r²SCAN+SOC predicts that holes in monoclinic Rb$_{3}$HSe$_{2}$O$_{8}$ (trirubidium hydrogen diselenate) in C2/c (remark: The holes are so heavy that they may hop rather than move in bands, which the calculation assumes) has a (PF/τ)_max (300 K) of 5.5 ×10¹⁰ W/(m K² s), a (PF/τ)_max (600 K) of 6.6 ×10¹⁰ W/(m K² s) and a (PF/τ)_max (900 K) of 6.1 ×10¹⁰ W/(m K² s).
r²SCAN+SOC gives tetragonal Pt$_{2}$IrCr in P4/mmm a magnetic anisotropy constant K of 12.1 MJ/m³, a magnetic anisotropy ΔE of 4.4 meV per magnetic atom, an anisotropy field of 58 T, a magnetic hardness parameter κ of 7.48 and a theoretical limit of the magnetic energy product (BH)_max of 54 kJ/m³.
r²SCAN gives Ni2AuZn4 in I4/mmm an Au quadrupolar coupling constant C$_{Q}$ (absolute value) of 259 MHz and a highest NQR transition frequency for Au of 129 MHz.
RPA predicts that alpha-GeTe in R3m (on the r2SCAN+rVV10 structure) (remark: Reuss's bound; only a stand-in for this quantity) has a K$_{0}$ of 38 GPa. In experiments on it, the bulk modulus is 36.7 GPa (resonant ultrasound spectroscopy at room temperature).
r²SCAN+SOC gives holes in CaIrIn4 in Pmma (remark: The undoped crystal's own electrons and holes change the coefficient by 10 μV/K or more up to 10²¹ per cm³ at 300 K, up to 10²¹ at 600 K and up to 10²¹ at 900 K, and the second set's often at heavier doping and lower temperature too. Those values hang on the overlap, and on giving electrons and holes the same relaxation time. HSE06 gives these bands no gap) a S at carrier concentration 1e+18 cm⁻³ and T = 300 K of 1 μV/K, a S at carrier concentration 1e+19 cm⁻³ and T = 300 K of 1 μV/K, a S at carrier concentration 1e+20 cm⁻³ and T = 300 K of 1 μV/K and a S at carrier concentration 1e+21 cm⁻³ and T = 300 K of 0 μV/K.
r²SCAN predicts that CsPoF6 in R-3m has a shortest Po–F distance of 2.05 Å and a shortest Cs–F distance of 3.11 Å.
r²SCAN+U+rVV10 gives triclinic OsFe$_{2}$Cl$_{8}$ in P$\bar{1}$ an electron eff. mass (6° off the (100) normal) of 9.5 m₀.
r²SCAN with HSE06 band edges predicts that a native O interstitial in thortveitite-type indium disilicate has a (1+/2+) CTL above the VBM of 1.40 eV and a (1+/2+) CTL below the CBM of 3.31 eV.
r²SCAN+rVV10 predicts that Tl2Pm2US6 in C2/m has a magnitude of the U spin magnetic moment with spin-orbit coupling, excluding 4f moments of 1.77 μB.
r²SCAN+rVV10 gives orthorhombic Ce$_{2}$RbSe$_{6}$ in Immm a site-resolved magnetic moment (Ce) of 0.57 μB.
r²SCAN predicts that the 193Ir Mössbauer spectrum of tetragonal Ga$_{5}$IrTi in P4/mmm has an Ir quadrupole splitting of 0.99 mm/s, a principal component of the electric field gradient at the iridium site of 6.43 ×10²¹ V/m² and an Ir quadrupolar asymmetry parameter η$_{Q}$ of 0.00.
r²SCAN+SOC gives manganese(II) dicyanamide in P4_2/mnm a magnetic anisotropy constant K of 0.014 MJ/m³ and a magnetic anisotropy ΔE of 0.016 meV per magnetic atom.
r²SCAN predicts that tetragonal Ba$_{5}$Si$_{2}$As in I4/mcm has an ω$_{p}$ of 0.22 eV, a Fermi-surface rms average of v$_{F}$ of 2.36 ×10⁵ m/s, a minimum plasma frequency of 0.11 eV and a Drude plasma energy (maximum over directions) of 0.26 eV.
r²SCAN gives orthorhombic ZnIrRhY$_{2}$ in Imm2 an Ir quadrupolar coupling constant C$_{Q}$ (absolute value) of 665 MHz and a highest NQR transition frequency for Ir of 366 MHz.
r²SCAN predicts that MgMn2Au4Al in P4/mmm has a principal component of the electric field gradient at the gold site of 2.34 ×10²¹ V/m² and an Au quadrupolar asymmetry parameter η$_{Q}$ of 0.81.
r²SCAN+rVV10 gives monoclinic Ga$_{2}$Ag$_{2}$TeSe$_{3}$ in C2 an Ag a-axis RMS displacement at 298 K of 0.183 Å, a root-mean-square displacement of silver atoms along b at 298 K of 0.195 Å, an rms vibrational amplitude of silver in the c direction at 298 K of 0.176 Å, a Ga a-axis RMS displacement at 298 K of 0.116 Å, a root-mean-square displacement of gallium atoms along b at 298 K of 0.120 Å and an rms vibrational amplitude of gallium in the c direction at 298 K of 0.120 Å.
r²SCAN+SOC gives orthorhombic CuFe$_{5}$ in Cmmm a m$_{orb}$(Cu) for M ∥ b of 0.014 μB.
r²SCAN+SOC gives orthorhombic Ni$_{6}$CoV$_{2}$ in Fmmm a m$_{orb}$(Co) for M ∥ b of 0.048 μB and an orbital moment of Co for a-axis magnetisation of 0.046 μB.
r²SCAN gives orthorhombic Al$_{4}$PtY in Cmcm a principal component of the electric field gradient at the platinum site of 9.20 ×10²¹ V/m² and a Pt quadrupolar asymmetry parameter η$_{Q}$ of 0.76.
r²SCAN+U gives CaMnP4O12 in C2/c (T = 300 K) a wave-like tunneling share of κ$_{L}$ in percent of 36.
r²SCAN+SOC gives tetragonal Pt$_{6}$CoFe in P4/mmm a magnetic anisotropy constant K of 0.16 MJ/m³ and a magnetic anisotropy ΔE of 0.060 meV per magnetic atom.
r²SCAN shifted to the HSE06 gap predicts that monoclinic GaAg$_{2}$CaF$_{8}$ in P2/m has a direct absorption coefficient at 589 nm of 0.063 per μm and an ideal PCE at 0.5 μm absorber thickness (direct transitions only) of 16.3 %.
r²SCAN gives trigonal IrCaTeO$_{6}$ in P$\bar{3}$1c a magnitude of m$_{s}$(Ir) with SOC of 0.30 μB.
r²SCAN predicts that amorphous As$_{45}$Te$_{55}$ has a total dielectric constant (electronic + ionic) of 20.263.